Calculated properties

Formula; Space group; System; Theory; Remark; Result; experiment
GaSeTe; P1; -; r2SCAN; doubtful; εs 17; -
Cd5Mg2Se2Te5; R3m; -; PBEsol; -; mh* (harmonic average over directions) 0.239 m_0; -
zinc tungstate; I41/a; -; HSE06; -; calculated Eg 3.4 eV; -
Ag3Cu3Sn2; R3m; external pressure of 4.5 GPa; r2SCAN; -; relative volume change -3.849 %; -
CrNiPPt4; P4/mmm; -; PBEsol; -; average volume per atom 14 Å³/atom; -
ZnSnSCl2; Cmcm; +0.8% uniaxial strain along [001]; r2SCAN+rVV10; -; "a 3.788 Å; cell parameter along the b axis 12.87 Å; length of lattice vector c 9.191 Å; density 4.256 g/cc; mean distance to the closest neighbouring atom 2.513 Å; shortest Sn nearest-neighbour distance 2.626 Å"; -
Ge2Pb2Sn; Imm2; -; PBEsol; -; formation energy from the elements 0.2 eV/atom; -
MoPt14V; Imm2; -; PBEsol; -; average volume per atom 15 Å³/atom; -
BaMn2PSb; I4mm; alternating spin-up and spin-down (100) planes; r2SCAN; -; net magnetization 0.0 μ_B/atom; -
Al5Rh2Ta; I4/mmm; -; PBEsol; -; lowest q = 0 optical phonon frequency ν_opt (minus sign if imaginary) 111.8 cm⁻¹; -
Fe2Ni3Pd3; Pm; -; PBEsol; -; average volume per atom 12 Å³/atom; -
Cd4GeO8Si; P2/m; -; MACE-MPA-0 (machine-learned potential); -; formation energy from the elements -1.6 eV/atom; -
Al4Co5; I4/mmm; -1.5% isotropic strain within the (001) plane; PBEsol+DMFT; -; calculated Eg 0.0 eV; -
Ag8In3Sn; R3m; uniaxially strained by +3% along [0001]; rev-vdW-DF2; doubtful; near-Fermi-level density of states (DOS, window half-width ≈ 0.4 eV) 0.359 states/eV per atom; -
OZr3; R-3c; +2% isotropic strain within the (11-20) plane; vdW-DF2; -; average volume per atom 19 Å³/atom; unstrained OZr3 (R-3c): volume = 17.83 Å³/atom (diffraction)
NbW2S3Te3; Cm; +2.4% biaxial strain in the (100) plane, other dimensions held; r2SCAN+D3(BJ); -; calculated Eg 0.0 eV; -
BiSbTe3; R3m; -; HISS+SOC; -; calculated Eg 0.2 eV; -
ordered Zr0.5Ti0.5Si2; P-1; shear strain of +3% between the [100] and [010] directions; HSE06; -; calculated Eg 0.0 eV; -
GeHfMnRh; F-43m; -; PBEsol; -; lowest q = 0 optical phonon frequency ν_opt (minus sign if imaginary) 174.1 cm⁻¹; -
monoclinic aluminum niobate; C2/m; shear strain of +3% between the [100] and [010] directions; LAK; -; calculated Eg 4.2 eV; -
C6H10O6; C2; external pressure of 6 GPa; G0W0+BSE; -; "Eb (lowest direct exciton) 2.000 eV; index of refraction at 589 nm (excitons included) 1.615"; -
TiP-type AsHf; -; +1% isotropic strain within the (0001) plane; mBEEF; -; "reflectivity at 589 nm 51.39 %; RI at 589 nm 2.764; Im(ñ) at 589 nm 2.929; RI at 193 nm 1.832; Im(ñ) at 193 nm 2.412"; -
scandium oxyiodide; C2/m; -; LDA; -; electron band mass 1.41 m_0; -
PSiTe2Ti2; P-4m2; -; rVV10; -; calculated Eg 0.0 eV; -
Li7Mn5O12; P2/m; -3% isotropic strain within the (100) plane; r2SCAN; doubtful: the run may have ended in a false, metastable or unconverged electronic or spin state; "near-Fermi-level density of states (DOS, window half-width ≈ 0.4 eV) 0.330 states/eV per atom; spin polarisation of the electronic states near the Fermi level 33.75 %; highest spin magnetic moment among all atomic sites 3.502 μ_B"; -
BiSb2Y3; P-3m1; -; PET-OMat-S (machine-learned potential); -; compression modulus 55 GPa; -
CdCsErTe3; Cmcm; uniaxially strained by +1.5% along [001]; PBEsol; -; "a 4.389 Å; cell parameter along the b axis 16.89 Å; length of lattice vector c 11.75 Å; density 6.063 g/cc; mean distance to the closest neighbouring atom 3.011 Å; shortest Cd nearest-neighbour distance 2.782 Å"; "CdCsErTe3 (Cmcm): a = 4.463, b = 16.812, c = 11.706 Å (293 K, diffraction, on the paper's own axes); unstrained CdCsErTe3 (orthorhombic, Cmcm): density = 6.016 g/cm³ (calculated from X-ray cell)"
CuGa2Te4; I-42m; Fmm2 symmetry before geometry optimization; HSE06; -; calculated Eg 0.0 eV; -
potassium fluoride; Fm-3m; -; TASK; -; calculated Eg 10.1 eV; band gap = 11.0 eV
orthorhombic tridymite (SiO2); C2221; -1% uniaxial strain along [100]; MS-B86bl; -; "strain energy Es 0.557 meV/atom; σ_uniaxial (tensile > 0) -0.503 GPa"; -
Pb4S3Se2Sn; I4/mmm; -; LAK; doubtful: it includes the strain energy of another functional's geometry; formation energy from the elements -0.6 eV/atom; -
MnO6SSr; P312; -; PBEsol; -; average volume per atom 12 Å³/atom; -